Simulation summary

| compound | symmetry | system | expt. | method | V/N [Å³/atom] |
|---|---|---|---|---|---|
| Nb3TiB2Sn2 | No. 156 | - | - | HISS | 15.9 |
| RbAgHgSe2 | No. 119 | - | - | DFT-HSE06 | 28.3 |
| BaNa6As | No. 166 | - | - | DFT-r2SCAN | 34.9 |
| CuPt2AgAl4 | No. 47 | - | - | DFT-PBEsol | 14.4 |
| HfPt2Ni | No. 139 | - | - | rev-vdW-DF2 | 15.2 |
| Ba2TiSnO6 | No. 123 | - | - | MACE-MPA-0 (machine-learned potential) | 13.8 |
| gamma-glycine (C2H5NO2) | P31 | - | volume = 7.84 Å³/atom (295 K, diffraction) | rVV10 | 7.7 |
| CoMn2NbO6 | No. 1 | - | - | DFT-PBEsol | 10.4 |
| Nb2NiBi | P21/m | - | - | DFT-HSE06 | 17.9 |
| Mg2CdTe3 | I4/mmm | - | - | DFT-HSE06 | 26.8 |
| Ni5Al3 | No. 65 | - | - | SG4 | 11.3 |
| BaSrRh2O6 | No. 156 | +2.4% equibiaxial strain in (0001) | - | PET-OMat-S (machine-learned potential) | 15.3 |
| PtCu2 | No. 12 | at 16 GPa | - | CHGNet 0.3.0 (machine-learned potential) | 12.2 |
| scandium disilicide (ScSi2) | No. 63 | - | ScSi2 (P6/mmm): volume = 15.02 Å³/atom (diffraction) | PET-OMat-S (machine-learned potential) | 16.8 |
| Cu2FeAlO4 | No. 164 | - | - | PET-OMat-S (machine-learned potential) | 10.4 |
| ordered Si0.375Ge0.625 | No. 160 | +1.5% equibiaxial strain in (0001) | - | GFN1-xTB (tight binding) | 23.8 |